Calculations on ZrTaSiGe3 (space group Pmm2) (1 + 1 superlattice) with DFT (r2SCAN) yield a mean atomic volume of 16.7 Å^3/atom. With DFT (r2SCAN), we obtain for A15 Mo3Pt (space group Pm-3n) a mean atomic volume of 15.5 Å^3/atom. Measurements on it find a volume of 15.50 Å³/atom (diffraction). With MACE-MPA-0 (machine-learned potential), we obtain for BaEuZn4Si3Ge (space group Cm) (2 + 2 superlattice) a heat of formation of -0.34 eV per atom. With DFT (r2SCAN), we obtain for monoclinic B2 Ir1 Rh1 Sr1 (space group P2/c, monoclinic) ((2+2) SL) a density of 8.806 g/cm^3, a mean nearest-neighbour (NN) spacing of 2.293 Å, an a of 7.111 Å, a cell length b of 6.070 Å, a lattice parameter c of 7.121 Å and an angle β between the conventional lattice vectors a and c of 97.11 degrees. Calculations on tetragonal Ge1 O4 Zr1 (space group I4₁/amd, tetragonal) with DFT (r2SCAN) yield an average electron effective mass of 0.63 mₑ. With DFT (LDA), we obtain for orthorhombic Ta1 Ti1 (space group Pmmn, orthorhombic) an average DOS within approximately ±0.4 eV of the Fermi level of 1.446 states/eV per atom. With rVV10, we obtain for monoclinic Ag1 Au1 Hf1 Hg1 Li2 (space group Pm, monoclinic) ((1+1) SL) an average DOS within approximately ±0.4 eV of the Fermi level of 0.422 states/eV per atom. Calculations on LaWN2 (space group P4/mmm) with RPA@r2SCAN yield a heat of formation of -1.02 eV per atom. Calculations on monoclinic Ir4 Si1 Sn1 Zr2 (space group C2/m, monoclinic) ((2+2) SL) with DFT (r2SCAN) yield a heat of formation of -0.74 eV per atom. Calculations on hexagonal Se1 Ti1 (space group P6̄m2, hexagonal) with DFT-PBEsol yield an average DOS within approximately ±0.4 eV of the Fermi level of 0.368 states/eV per atom. Calculations on Nb4Se3S3 (space group Pm) (1 + 1 superlattice) with PET-MAD-S 1.6 (machine-learned potential) yield a mean atomic volume of 19.6 Å^3/atom. Calculations on AlNbO4 (space group Fd-3m) with TASK (remark: doubtful) yield a m_h* (harmonic average over directions) of 1.830 mₑ. With DFT-PBEsol, we obtain for monoclinic Ba1 Mg1 Si2 Sr1 Zn1 (space group Pm, monoclinic) ((2+2) SL) (remark: doubtful: the k-mesh, or the interpolation on it, may be too coarse) an average DOS within approximately ±0.4 eV of the Fermi level of 0.218 states/eV per atom. With hybrid DFT (HSE06), we obtain for orthorhombic B1 Pd1 Pt1 (space group Pmn2₁, orthorhombic) ((1+1) SL) a compression modulus of 209 GPa. Calculations on MoMnFeGa (space group F-43m) with OFR2 yield a heat of formation of -0.09 eV per atom. Calculations on Cu6TiIn (space group Pmm2) (1 + 1 superlattice) with r2SCAN+SOC (remark: doubtful: it includes the strain energy of another functional's geometry) yield a heat of formation of -0.01 eV per atom. With MACE-MPA-0 (machine-learned potential), we obtain for orthorhombic Au1 Bi1 Ce1 Sb1 (space group Pmm2, orthorhombic) a heat of formation of -0.63 eV per atom. Calculations on In4TeS (space group Amm2) with r2SCAN+SOC yield an average DOS within approximately ±0.4 eV of the Fermi level of 0.306 states/eV per atom. With PET-OMAD-S (machine-learned potential), we obtain for orthorhombic Ag1 Cu2 Na1 S6 Zr2 (space group Amm2, orthorhombic) ((1+1) SL) a heat of formation of -1.06 eV per atom. Calculations on rhombohedral As1 Cs1 Pb1 (space group R3m, rhombohedral) with PET-OMAD-S (machine-learned potential) yield a heat of formation of -0.35 eV per atom. Calculations on tetragonal Mg1 P2 Pb1 (space group I4̄2d, tetragonal) with PBE0 yield a theoretical band gap of 1.73 eV. With DFT-PBEsol, we obtain for ZrTiNi2Pd2 (space group Cmmm) (1 + 1 superlattice) an average DOS within approximately ±0.4 eV of the Fermi level of 0.769 states/eV per atom. With MS-PBEl, we obtain for hexagonal B1 C1 Ru2 (space group P6̄m2, hexagonal) ((1+1) SL) a mean atomic volume of 9.9 Å^3/atom. Calculations on rhombohedral S1 Sc2 Te1 (space group R3m, rhombohedral) with DFT (r2SCAN) yield an a of 3.814 Å, a lattice parameter c of 20.20 Å, a density of 4.886 g/cm^3, a mean nearest-neighbour (NN) spacing of 2.679 Å and an average nearest-neighbor distance around S (CN = 6) of 2.599 Å.